Simulation summary

Q: What does MACE-MPA-0 (machine-learned potential) give for GePS (C2/m) (remark: doubtful: it includes the strain energy of another functional's geometry)?
A: The formation energy is 0.11 eV per atom.

Task: estimate the MS-B86bl result for Ir6LiAl5 (Cmmm).
Answer: density of states within about 0.4 eV of the Fermi level 0.206 states/eV per atom

Experimentally, UGa3 (Pm-3m) has a formation enthalpy of -0.397 eV/atom (298.15 K, liquid gallium solution calorimetry).
Q: What does r2SCAN give for UGa3 (Pm-3m)?
A: The formation energy is -0.40 eV per atom.

Q: What does PET-MAD-S 1.6 (machine-learned potential) give for Ga7P2Bi2Sb3 (R3m) (at 8 GPa)?
A: The volume is 24.2 Å³ per atom.

Q: What does r2SCAN+D3(BJ) give for MgSnO2 (I4mm)?
A: The bulk modulus is 75 GPa.

Task: estimate the MACE-MPA-0 (machine-learned potential) result for AuSnCo6In4 (P3m1).
Answer: shear modulus (Hill average) 18.46 GPa, Young's modulus (Hill average) 51.73 GPa, elastic constant C11 134.5 GPa, elastic constant C12 99.10 GPa, elastic constant C13 62.94 GPa and elastic constant C33 97.18 GPa

Task: estimate the PBEsol result for Mg2Zn2Se3Te (P3m1) (remark: doubtful).
Answer: static dielectric constant 9.4

Task: estimate the MACE-MPA-0 (machine-learned potential) result for Ru5Co3PtNi (P4mm).
Answer: bulk modulus 268 GPa

Task: estimate the r2SCAN result for ZnAlNSe (R3m).
Answer: elastic constant C44 42.31 GPa, Poisson's ratio (Hill average) 0.283, longitudinal speed of sound in a polycrystal 6.208 km/s, transverse speed of sound in a polycrystal 3.415 km/s and elastic Debye temperature 453.9 K

Q: What does PBEsol give for Zr2TiMoN4 (P2/m)?
A: The density of states within about 0.2 eV of the Fermi level is 0.347 states/eV per atom.

Q: What does PBEsol give for PdNi3B2 (Fmm2) (-1% uniaxial strain along [100])?
A: The volume is 9.3 Å³ per atom.

Q: What does r2SCAN give for Fe3PdNi12 (P4/mmm) (+3% shear strain between [001] and [110])?
A: The magnetic moment is 1.10 μB per atom.

Q: What does HSE06 give for PuRuB4 (Cmmm) (+3% uniaxial strain along [010], other dimensions held) (remark: not the ground state)?
A: The magnetic moment is 0.84 μB per atom.

Q: What does r2SCAN+SOC give for Ca2MgPd4Ga3 (P-4m2)?
A: The volume is 19.0 Å³ per atom.

Q: What does SevenNet-l3i5 (machine-learned potential) give for Ca3CuN2O (P4/mmm)?
A: The volume is 15.4 Å³ per atom.

Task: estimate the PBEsol result for Ba2OsN2 (I4/mmm).
Answer: elastic constant C44 16.92 GPa, Poisson's ratio (Hill average) 0.323, longitudinal speed of sound in a polycrystal 3.678 km/s, transverse speed of sound in a polycrystal 1.882 km/s and elastic Debye temperature 223.9 K